compound & symmetry & theory & result & measured \\
\hline
MnNi6Ir & P4/mmm & r2SCAN meta-GGA & μ_Mn 3.71 μB; μ_Ir 1.04 μB & - \\
monoclinic Ca₄RuSn & C2/c, no. 15 & r2SCAN meta-GGA & μ_Ru 0.81 μB; μ_Sn -0.04 μB & - \\
CoPd & P4/mmm & r2SCAN meta-GGA & μ_Co 2.17 μB; μ_Pd 0.37 μB & CoPd (alloy, Fm-3m): ordered moment = 0.35 μB (for Pd, neutron diffuse scattering); CoPd (phase not stated): ordered moment = 2 μB (for Co, neutron diffraction) \\
tetragonal NiPt₅ & P4/mmm, no. 123 & r2SCAN meta-GGA & μ_Ni 1.09 μB & - \\
K3Cu2MnCl9 & P-3m1 & r2SCAN+U & μ_Cu -0.42 μB; μ_Mn 4.19 μB & - \\
monoclinic Sr₂MnPaS₆ & P2₁/c, no. 14 & r2SCAN meta-GGA & μ_Mn 3.68 μB; μ_Pa 0.10 μB & - \\
Cu2InF6 & Pnnm & r2SCAN meta-GGA & μ_Cu 0.43 μB & - \\
rhombohedral RbCrSe₂ & R3m, no. 160 & r2SCAN meta-GGA & μ_Cr 3.01 μB & - \\
tetragonal NaAgCu₂F₈ & I4̄, no. 82 & r2SCAN+U & μ_Ag 0.54 μB & - \\
tetragonal ScIr₂Ga₂ & P4/mbm, no. 127 & r2SCAN meta-GGA & μ_Sc 0.21 μB & - \\
Ti2Mn3Si4 & Cmce & r2SCAN meta-GGA & μ_Ti -0.07 μB & - \\
triclinic Gd₂Zn(SO₄)₂(TeO₃)₂ & P1̄, no. 2 & r2SCAN meta-GGA & μ_Gd 6.87 μB & - \\